DFT results

GLLB-SC run on zinc-blende InP, ε_[110] = -1%, uniaxial finished: calculated minimum direct energy gap = 1.135 eV [measured: unstrained InP (F-43m): band gap = 1.3 eV (300 K)]
HSE06 run on TaKO₃ [Pm-3m], (001) plane strained biaxially by -2.4% finished: calculated minimum direct energy gap = 3.686 eV [measured: unstrained TaKO3 (Pm-3m): smallest direct gap = 4.35 eV (single crystal, spectroscopic ellipsometry)]
revPBE+D3 run on Al₄PSb₃ [Pmm2], (001) plane strained biaxially by +2% finished: calculated minimum direct energy gap = 0.720 eV
HSE03 run on CO₂ [P6₂22] finished: calculated minimum direct energy gap = 8.357 eV
HSE06@PBE run on In4Te2SeS [P3m1], +1.5% biaxial strain in the (0001) plane, other dimensions held finished: calculated minimum direct energy gap = 0.425 eV
HSE06@PBE run on CsKHfF6 [P3m1], -2.4% biaxial strain in the (0001) plane finished: calculated minimum direct energy gap = 9.610 eV
HSE06@PBE run on Si₇Ge [P-43m] finished: calculated minimum direct energy gap = 0.947 eV
HSE06 run on CdZnS2 [P-4m2] finished: calculated minimum direct energy gap = 2.138 eV
r2SCAN run on CSiO4 [P-6m2] finished: calculated minimum direct energy gap = 6.168 eV
PBE+D3(BJ) run on Ge3Si3N8 [C2], -1.2% biaxial strain in the (010) plane finished: calculated minimum direct energy gap = 3.002 eV
PBE+D3+SOC run on zinc-blende AlP finished: calculated minimum direct energy gap = 3.376 eV [measured: smallest direct gap = 3.62 eV (experimental value from Madelung's handbook)]
revPBE run on Ge₂SSe [Amm2] finished: calculated minimum direct energy gap = 0.943 eV [measured: Ge2SSe (alloy, Pnma): smallest direct gap = 1.38 eV (polarised absorption and photoreflectance)]
GW (G0W0 from LDA) run on rhombohedral BaTiO3 [R3m] finished: calculated minimum direct energy gap = 4.782 eV [measured: BaTiO3 (P4mm): smallest direct gap = 3.05 eV (298 K, optical absorption)]
PBE run on GaScN2 [P3m1] finished: calculated minimum direct energy gap = 2.172 eV
HSE06 run on alpha-GaN finished: calculated minimum direct energy gap = 2.984 eV [measured: band gap = 3.5 eV (wurtzite, 300 K)]
PBE run on VTaIn₂O₈ [Amm2], ε_[010] = -2.4%, uniaxial finished: calculated minimum direct energy gap = 3.200 eV